{"formula": "Ta3Sn", "sg": "P4/nmm", "xc": "r2SCAN", "calculated energy gap [eV]": 0.00, "experiment": "Ta3Sn (A15, Pm-3n): band gap = 0 eV (a metal, no gap)"}
{"formula": "TiRhSi", "sg": "Pnma", "case": "(013) surface", "xc": "r2SCAN", "surface formation energy [J m-2]": 2.30}
{"formula": "Cu2MgO4", "sg": "I41/a", "xc": "DD-r²SCANH with spin-orbit coupling", "DD-r²SCANH E_g(min. direct) − E_g(fundamental) [eV]": 0.11}
{"formula": "LiGdSi2N4", "sg": "#7", "xc": "an estimate of Ce³⁺'s light (r²SCAN+U ΔSCF and a learned potential's force constants)", "estimated Ce³⁺ Stokes shift [eV]": 0.50, "estimated bandwidth of each component of the Ce³⁺ emission doublet at 300 K [meV]": 290}
{"formula": "CrSiTeO8", "sg": "#2", "xc": "r²SCAN+rVV10", "G [GPa]": 23, "Young modulus [GPa]": 55}
{"formula": "Rb2Rh4SiAs3", "sg": "Amm2", "xc": "r2SCAN", "bulk modulus B [GPa]": 52}
{"formula": "Li6Nb5WOF35", "sg": "#1", "xc": "optB86b-vdW", "net magnetization [μB/atom]": 0.00}
{"formula": "GaSnSbO6", "sg": "#102", "xc": "HSE06", "calculated energy gap [eV]": 3.03}
{"formula": "WAlSi", "sg": "#43", "xc": "r2SCAN", "bulk modulus B [GPa]": 205}
{"formula": "K2TaNbO6(110)", "sg": "#99", "xc": "r2SCAN", "surface formation energy [J m-2]": 1.16}
{"formula": "Gd3BiO6", "sg": "#164", "xc": "r2SCAN", "mean atomic volume [Å^3/atom]": 14.5}
{"formula": "Cr5O12(01-12)", "sg": "#148", "case": "on: cation", "xc": "r²SCAN+U", "energy of adsorption of H2O at a metal or metalloid ion site [eV]": -1.48, "energy of adsorption of NH3 at a metal or metalloid ion site [eV]": -1.87, "E_ads(H2O) − E_ads(NH3) on a metal or metalloid ion [eV]": 0.39}
{"formula": "Zr6O11(100)", "sg": "#25", "xc": "r2SCAN", "surface formation energy [J m-2]": 1.57}
{"formula": "PdTi7Si16O48", "sg": "#3", "xc": "r2SCAN", "r2SCAN electronic dielectric constant": 3.52}
{"formula": "Si7C7H9", "sg": "#8", "xc": "HSE06", "calculated direct band gap [eV]": 3.46}
{"formula": "Ga4SiS8", "sg": "#216", "xc": "r²SCAN+rVV10", "mean atomic volume [Å^3/atom]": 18.9}
{"formula": "Y5Te4Se4", "sg": "#12", "xc": "r²SCAN+rVV10", "heat of formation [eV per atom]": -1.78}
{"formula": "YCuTe2", "sg": "#160", "xc": "HSE06+D3", "calculated direct band gap [eV]": 1.75, "calculated E_g^SOC [eV]": 0.43, "ρ [g/cm³]": 6.14, "signed distance to the hull of all other phases (positive above) [meV/atom]": 52, "experiment": "YCuTe2 (low-temperature trigonal, P-3m1): band gap = 0.6 eV (ceramic)"}
{"formula": "Sn5O6", "sg": "#14", "xc": "r2SCAN", "ρ [g/cm³]": 5.87, "signed distance to the hull of all other phases (positive above) [meV/atom]": 44, "cohesive energy per atom [eV per atom]": 4.52}
{"formula": "(SF6)(F2)", "sg": "#2", "case": "(001) surface plane", "xc": "r²SCAN+rVV10", "surface formation energy [J m-2]": 0.09}
{"formula": "Hf5Sn7O24", "sg": "#3", "xc": "G0W0 from r²SCAN, before the exciton", "calculated fundamental gap from G0W0 without electron–hole interaction [eV]": 4.63}
{"formula": "HfPt5Si", "sg": "P4/mmm", "case": "(112) surface", "xc": "r2SCAN", "work function φ [eV]": 5.28}
{"formula": "full-Heusler Co2HfSi", "xc": "r2SCAN", "bulk modulus B [GPa]": 205}
{"formula": "In31MoSe40S8", "sg": "#1", "xc": "r²SCAN+rVV10", "remark": "the magnetic order is undecided", "maximum local magnetic moment [μ_B]": 1.97, "μ_0M [T]": 0.02, "magnetic energy difference ΔE = E_other − E_FM (lowest-energy other order) [meV per magnetic atom]": 0.0}